DFT results

crystal & symmetry & case & measured & method & remark & result \\
\hline
AgHg2GaTe4 & I-42m & - & - & GW (G0W0@r2SCAN) & - & computed smallest direct gap 0.480 eV \\
cubic barium zirconate & Pm-3m & - & volume 14.73 Å³/atom (diffraction) & DFT-LDA & - & volume 14.3 Å³ per atom \\
Cd4MgZnSe5Te & Cm & (001)-plane biaxial strain: -2% & - & GGA-PBEsol & without LO-TO splitting & highest-frequency Γ mode without LO–TO splitting 304 1/cm \\
dicobalt nitride & Pnnm & (001)-plane biaxial strain: +0.8% & unstrained Co2N (Pnnm): volume 9.52 Å³/atom (diffraction) & HSE06 hybrid DFT & - & volume 8.8 Å³ per atom \\
Sc3Sb2Se & Immm & - & - & PET-OMAD-S (machine-learned potential) & - & K0 78 GPa \\
ordered Sc0.5In0.25Ga0.25N & Pm & - & - & PBE0 & - & frequency of the lowest Γ-point optical mode (negative values denote imaginary frequencies) 111.3 1/cm \\
Pt2AlGe & Pmc2_1 & - & - & r2SCAN meta-GGA & - & polycrystalline transverse sound velocity 2.223 km/s; elastic Debye temperature θD 294.7 K \\
ZnPb3Te4 & P-43m & - & - & TM & - & volume 41.5 Å³ per atom \\
lanthanum arsenate & I4_1/amd & at the lattice parameters of InAsO4 & - & DD-RSH-CAM & - & computed band gap Eg 9.03 eV \\
Ga3PAsSb & Cm & - & - & SOGGA & - & E_f -0.19 eV/atom \\
CsMgTlF4 & I4mm & - & - & WC & - & E_f -2.77 eV/atom \\
Cs2PbSe2O8 & R-3m & - & - & mBJ & - & mh* (harmonic average over directions) 3.056 mₑ \\
Ti3Ru & Fm-3m & - & - & rVV10 & - & DOS within ~0.2 eV of EF 1.586 states/eV per atom; average electron speed at the Fermi level 2.833 10⁵ m/s; spin polarisation near the Fermi level -10.28 %; max. atomic spin moment ms 0.808 Bohr magnetons \\
Sn6SiO8 & F-43m & - & - & r2SCAN meta-GGA & - & average electron effective mass 0.46 mₑ \\
SnGe2SiS8 & P-4 & - & - & MACE-MPA-0 (machine-learned potential) & - & volume 25.8 Å³ per atom \\
MgAu2ZnGa & P3m1 & - & - & PET-MAD-S 1.6 (machine-learned potential) & - & Hill shear modulus 20.26 GPa; Young's modulus E in the Hill approximation 56.24 GPa; C11 119.1 GPa; C12 54.52 GPa; C13 59.39 GPa; C33 183.3 GPa \\